Simulation summary

| Compound | Symmetry | Functional | Result | observed |
|---|---|---|---|---|
| Ag2RhSr4 | C2/m | MACE-MPA-0 (machine-learned potential) | arithmetic mean of the Voigt and Reuss shear moduli 11.65 GPa; E_VRH 30.13 GPa; ν_H 0.292; speed of sound (longitudinal, polycrystalline) 2.931 km s⁻¹; S-wave velocity of the polycrystalline material 1.587 km s⁻¹; Debye characteristic temperature from elastic data 162.3 K | - |
| Ca2InIr2Sn3 | Cm | PET-OMat-S (machine-learned potential) | arithmetic mean of the Voigt and Reuss shear moduli 30.00 GPa; E_VRH 79.04 GPa; ν_H 0.317; speed of sound (longitudinal, polycrystalline) 3.634 km s⁻¹; S-wave velocity of the polycrystalline material 1.879 km s⁻¹; Debye characteristic temperature from elastic data 220.7 K | - |
| Al2Co5Cu3 | Pm | PET-OMat-S (machine-learned potential) | arithmetic mean of the Voigt and Reuss shear moduli 60.58 GPa; E_VRH 160.3 GPa; highest Γ-point phonon frequency of the simulation cell 474.1 cm-1; formation energy referenced to the R-3m phases of Cu4Al and Co4Al 80.17 meV per atom; ν_H 0.323; speed of sound (longitudinal, polycrystalline) 5.526 km s⁻¹ | - |
| GeRhSc2Si | C2/m | MACE-MPA-0 (machine-learned potential) | arithmetic mean of the Voigt and Reuss shear moduli 60.79 GPa; E_VRH 153.1 GPa; ν_H 0.260; speed of sound (longitudinal, polycrystalline) 5.804 km s⁻¹; S-wave velocity of the polycrystalline material 3.308 km s⁻¹; Debye characteristic temperature from elastic data 421.2 K | - |
| BaCa4Sr8 | I4/m | SevenNet-l3i5 (machine-learned potential) | arithmetic mean of the Voigt and Reuss shear moduli 5.83 GPa; E_VRH 15.27 GPa; elastic stiffness constant C11 18.06 GPa; elastic stiffness constant C12 10.78 GPa; elastic stiffness constant C13 11.43 GPa; elastic stiffness constant C33 16.75 GPa | - |
| Mg3RhZn8 | R3m | PET-MAD-S 1.6 (machine-learned potential) | arithmetic mean of the Voigt and Reuss shear moduli 47.01 GPa; E_VRH 118.2 GPa; elastic stiffness constant C11 146.9 GPa; elastic stiffness constant C12 53.87 GPa; elastic stiffness constant C13 46.15 GPa; elastic stiffness constant C33 144.3 GPa | - |
| ZnGaNS | Pmc21 | SevenNet-l3i5 (machine-learned potential) | arithmetic mean of the Voigt and Reuss shear moduli 45.23 GPa; E_VRH 118.2 GPa; ν_H 0.306; speed of sound (longitudinal, polycrystalline) 5.777 km s⁻¹; S-wave velocity of the polycrystalline material 3.054 km s⁻¹; Debye characteristic temperature from elastic data 407.6 K | - |
| IrNi5Pt4 | P4/mmm | PET-OMat-S (machine-learned potential) | arithmetic mean of the Voigt and Reuss shear moduli 91.08 GPa; E_VRH 240.2 GPa; elastic stiffness constant C11 368.3 GPa; elastic stiffness constant C12 142.4 GPa; elastic stiffness constant C13 176.5 GPa; elastic stiffness constant C33 269.6 GPa | - |
| HfN2OZr | I4mm | PBEsol | arithmetic mean of the Voigt and Reuss shear moduli 40.89 GPa; E_VRH 113.1 GPa; elastic stiffness constant C11 197.3 GPa; elastic stiffness constant C12 137.5 GPa; elastic stiffness constant C13 129.5 GPa | - |
| ClK2ORb | P4/mbm | HSE06 | arithmetic mean of the Voigt and Reuss shear moduli 11.89 GPa; E_VRH 29.85 GPa; elastic stiffness constant C11 32.89 GPa; elastic stiffness constant C12 14.59 GPa; elastic stiffness constant C13 10.97 GPa; elastic stiffness constant C33 45.26 GPa | - |
| CoCuF8FeSr | Cmm2 | PET-OMat-S (machine-learned potential) | arithmetic mean of the Voigt and Reuss shear moduli 22.60 GPa; E_VRH 60.97 GPa; highest Γ-point phonon frequency of the simulation cell 427.7 cm-1; formation energy referenced to the Cmmm phases of SrCuCo2F8 and SrCuFe2F8 0.930 meV per atom; ν_H 0.349; speed of sound (longitudinal, polycrystalline) 4.885 km s⁻¹ | - |
| CaSnSr | F-43m | PBEsol | arithmetic mean of the Voigt and Reuss shear moduli 17.70 GPa; E_VRH 44.26 GPa; elastic stiffness constant C11 60.14 GPa; elastic stiffness constant C12 14.23 GPa; elastic stiffness constant C44 14.86 GPa | - |
| lead monosulfide | P63/mmc | MACE-MPA-0 (machine-learned potential) | arithmetic mean of the Voigt and Reuss shear moduli 21.56 GPa; E_VRH 56.22 GPa; elastic stiffness constant C11 64.39 GPa; elastic stiffness constant C12 33.11 GPa; elastic stiffness constant C13 36.22 GPa; elastic stiffness constant C33 98.65 GPa | PbS (Fm-3m): shear modulus = 31.9 GPa (295 K, Voigt-Reuss-Hill average of measured elastic constants); PbS (galena, Fm-3m): Young's modulus = 71.5 GPa |
| Br4K2Te | I4/mmm | r2SCAN | arithmetic mean of the Voigt and Reuss shear moduli 6.28 GPa; E_VRH 16.01 GPa; elastic stiffness constant C11 30.18 GPa; elastic stiffness constant C12 7.02 GPa; elastic stiffness constant C13 4.15 GPa; elastic stiffness constant C33 18.90 GPa | - |
| AgCu3Mo2Pd10 | Amm2 | MACE-MPA-0 (machine-learned potential) | arithmetic mean of the Voigt and Reuss shear moduli 67.57 GPa; E_VRH 178.3 GPa; highest Γ-point phonon frequency of the simulation cell 225.6 cm-1; formation energy referenced to the I4/mmm phases of MoPd5Ag2 and MoPd5Cu2 15.84 meV per atom; ν_H 0.319; speed of sound (longitudinal, polycrystalline) 4.843 km s⁻¹ | - |
| Sr2CaPbS4 | P2/m | PET-OMat-S (machine-learned potential) | arithmetic mean of the Voigt and Reuss shear moduli 32.31 GPa; E_VRH 79.98 GPa; ν_H 0.238 | - |
| SSiTe | P21/c | PET-OMAD-S+D3(BJ) (machine-learned potential) | arithmetic mean of the Voigt and Reuss shear moduli 13.81 GPa; E_VRH 34.39 GPa; ν_H 0.245 | - |
| Co3FeSc2 | P63/mmc | PET-OMat-S (machine-learned potential) | arithmetic mean of the Voigt and Reuss shear moduli 43.14 GPa; E_VRH 113.9 GPa; elastic stiffness constant C11 168.8 GPa; elastic stiffness constant C12 83.36 GPa; elastic stiffness constant C13 67.76 GPa; elastic stiffness constant C33 176.9 GPa | - |
| Ba3Sc4O9 | R-3m | SevenNet-l3i5 (machine-learned potential) | arithmetic mean of the Voigt and Reuss shear moduli 60.15 GPa; E_VRH 154.3 GPa; elastic stiffness constant C11 226.5 GPa; elastic stiffness constant C12 76.56 GPa; elastic stiffness constant C13 52.88 GPa; elastic stiffness constant C33 246.9 GPa | - |
| CdHg3SSe3 | Amm2 | PBEsol | arithmetic mean of the Voigt and Reuss shear moduli 14.43 GPa; E_VRH 39.71 GPa; highest Γ-point phonon frequency of the simulation cell 239.7 cm-1; formation energy referenced to the Amm2 phases of Cd4SSe3 and Hg4SSe3 -0.854 meV per atom; ν_H 0.377; speed of sound (longitudinal, polycrystalline) 3.156 km s⁻¹ | - |
| Sc2GaAl2N5 | R-3m | PET-MAD-S 1.6 (machine-learned potential) | arithmetic mean of the Voigt and Reuss shear moduli 151.4 GPa; E_VRH 371.8 GPa; elastic stiffness constant C11 474.6 GPa; elastic stiffness constant C12 134.0 GPa; elastic stiffness constant C13 78.11 GPa; elastic stiffness constant C33 516.5 GPa | - |
| AgAu3Ga2Ti2 | P4mm | MACE-MPA-0 (machine-learned potential) | arithmetic mean of the Voigt and Reuss shear moduli 22.44 GPa; E_VRH 62.63 GPa; highest Γ-point phonon frequency of the simulation cell 195.3 cm-1; formation energy referenced to the P4/mmm phases of TiAu2Ga and TiAg2Ga -9.505 meV per atom; ν_H 0.395; speed of sound (longitudinal, polycrystalline) 3.379 km s⁻¹ | - |
| Ni3Sr2 | Cmce | SevenNet-l3i5 (machine-learned potential) | arithmetic mean of the Voigt and Reuss shear moduli 19.41 GPa; E_VRH 51.15 GPa; ν_H 0.318; speed of sound (longitudinal, polycrystalline) 3.588 km s⁻¹; S-wave velocity of the polycrystalline material 1.855 km s⁻¹; Debye characteristic temperature from elastic data 225.2 K | - |
| ordered Cd2SnSe1.5S2.5 | Pm | PET-MAD-S 1.6 (machine-learned potential) | arithmetic mean of the Voigt and Reuss shear moduli 13.00 GPa; E_VRH 33.92 GPa; highest Γ-point phonon frequency of the simulation cell 336.6 cm-1; formation energy referenced to the I-42m phases of Cd2SnSe4 and Cd2SnS4 1.822 meV per atom; ν_H 0.305; speed of sound (longitudinal, polycrystalline) 3.168 km s⁻¹ | - |
| HfGe6C7 | Imm2 | PET-OMAD-S (machine-learned potential) | arithmetic mean of the Voigt and Reuss shear moduli 96.94 GPa; E_VRH 244.2 GPa; highest Γ-point phonon frequency of the simulation cell 747.0 cm-1; ν_H 0.259; speed of sound (longitudinal, polycrystalline) 6.699 km s⁻¹; S-wave velocity of the polycrystalline material 3.818 km s⁻¹ | - |
| Ga5N3S3 | Pmm2 | PET-OMAD-S (machine-learned potential) | arithmetic mean of the Voigt and Reuss shear moduli 62.96 GPa; E_VRH 156.4 GPa; highest Γ-point phonon frequency of the simulation cell 618.3 cm-1; ν_H 0.242; speed of sound (longitudinal, polycrystalline) 6.114 km s⁻¹; S-wave velocity of the polycrystalline material 3.568 km s⁻¹ | - |
| YSc3In4N8 | R3m | PBEsol | arithmetic mean of the Voigt and Reuss shear moduli 118.6 GPa; E_VRH 294.4 GPa; elastic stiffness constant C11 362.9 GPa; elastic stiffness constant C12 109.4 GPa | - |
| La2PSr | R3m | MACE-MPA-0 (machine-learned potential) | arithmetic mean of the Voigt and Reuss shear moduli 10.63 GPa; E_VRH 28.29 GPa; elastic stiffness constant C11 50.44 GPa; elastic stiffness constant C12 15.58 GPa; elastic stiffness constant C13 19.52 GPa; elastic stiffness constant C33 41.68 GPa | - |
| C2InPTi4 | P-6m2 | PET-OMat-S (machine-learned potential) | arithmetic mean of the Voigt and Reuss shear moduli 94.53 GPa; E_VRH 231.4 GPa; elastic stiffness constant C11 258.8 GPa; elastic stiffness constant C12 74.01 GPa; elastic stiffness constant C13 81.67 GPa; elastic stiffness constant C33 264.2 GPa | - |
| Co2Pt3 | Fmmm | EAM (force field) | arithmetic mean of the Voigt and Reuss shear moduli 70.80 GPa; E_VRH 193.9 GPa; elastic stiffness constant C11 367.8 GPa; elastic stiffness constant C12 182.6 GPa; elastic stiffness constant C13 219.6 GPa; elastic stiffness constant C33 271.8 GPa | - |
| O4VZn2 | Fd-3m | MACE-MPA-0 (machine-learned potential) | arithmetic mean of the Voigt and Reuss shear moduli 45.29 GPa; E_VRH 123.7 GPa; elastic stiffness constant C11 193.0 GPa; elastic stiffness constant C12 134.3 GPa; elastic stiffness constant C44 60.57 GPa; highest Γ-point phonon frequency of the simulation cell 693.4 cm-1 | - |
| Ga2MgTe4 | I-42m | MACE-MPA-0 (machine-learned potential) | arithmetic mean of the Voigt and Reuss shear moduli 13.96 GPa; E_VRH 36.16 GPa; elastic stiffness constant C11 41.73 GPa; elastic stiffness constant C12 27.41 GPa; elastic stiffness constant C13 21.83 GPa; elastic stiffness constant C33 40.60 GPa | - |